DFT (PBE) predicts that rock-salt PbTe [Fm-3m] (remark: without LO-TO splitting) has a highest zone-center phonon frequency of 27 cm⁻¹. In experiments on PbTe (Fm-3m), the highest zone-centre phonon is 18 cm⁻¹ (rock salt, 5 K, optical spectroscopy).

DFT (PBEsol) predicts that tetragonal H₄Na₂Pt [I4/mmm] (-1.5% biaxial strain in the (100) plane) has a lattice constant c of 6.547 Å, a density of 4.654 g/cm³, a mean distance to the nearest neighbour of 1.879 Å, a shortest distance from Pt to its first shell of neighbours of 1.649 Å, a longest distance from Pt to its first shell of neighbours of 1.649 Å and a strain normal to the (100) plane of 0.725 %. Experimentally, unstrained H4Na2Pt (I4/mmm) has a = 5.27, c = 6.8 Å (diffraction).

DFT-LDA gives hexagonal Bi₂Ge₂Te₅ (-1% biaxial strain in the (0001) plane) a volume of 28.8 Å³ per atom.

DFT (PBE) predicts that SnGe2SiO8 [Cmm2] has a longest distance from O to its first shell of neighbours of 2.286 Å.

PBE0@PBE gives a 2D form of ordered Sn₀.₅Ge₀.₅Te (remark: doubtful) an ionization potential of 4.27 eV.

r2SCAN meta-GGA predicts that tetragonal CsF₆ScTl₂ [I4/m] has a lattice constant a of 6.462 Å, a lattice constant c of 9.657 Å, a density of 5.770 g/cm³, a mean distance to the nearest neighbour of 2.261 Å, a shortest distance from F to its first shell of neighbours of 2.026 Å and a longest distance from F to its first shell of neighbours of 2.028 Å.

MACE-MPA-0 (machine-learned potential) predicts that HfSiO4 [Pmn21] has a volume of 10.2 Å³ per atom. In the lab, HfSiO4 (I41/amd) shows a volume of 10.73 Å³/atom (diffraction).

DFT (PBEsol) gives D019 GaTi₃ a lattice constant a of 5.628 Å, a lattice constant c of 4.596 Å, a density of 5.619 g/cm³, a mean distance to the nearest neighbour of 2.768 Å and a shortest distance from Ga to another atom of 2.796 Å. Measurements on GaTi3 (P63/mmc) find a = 5.76 Å (D0_19 (Ni3Sn type)).

DFT-LDA gives hexagonal MoN₂Zr [P-6m2] (on the lattice of HfZrN2) a density of states within about 0.2 eV of the Fermi level of 0.674 states/eV per atom and a mean Fermi velocity of 3.283 10⁵ m/s.

HSE03 predicts that cubic perovskite lead(II) titanate has a computed smallest direct gap of 2.509 eV.

DFT (PBE) gives LaGa2 [P6/mmm] a density of states within about 0.2 eV of the Fermi level of 0.540 states/eV per atom and a mean Fermi velocity of 4.695 10⁵ m/s.

PBE0 predicts that YSc2N3 [Immm] has a computed smallest direct gap of 2.307 eV.

SevenNet-l3i5 (machine-learned potential) gives tetragonal AlCo₆Ta [P4/mmm] (remark: without LO-TO splitting) a highest zone-center phonon frequency of 282 cm⁻¹.

TPSS gives orthorhombic Se₅TaV [Cmcm] (at 6 GPa) a computed band gap of 0.00 eV.

DFT (PBEsol) gives trigonal Al₂CuNi₂ [P3m1] a volume of 13.0 Å³ per atom.

vdW-DF-cx gives theta-CuGa₂ [P4/mmm] (-0.75% biaxial strain in the (001) plane) a lowest optical phonon at the zone centre (negative if imaginary) of 76.41 cm⁻¹.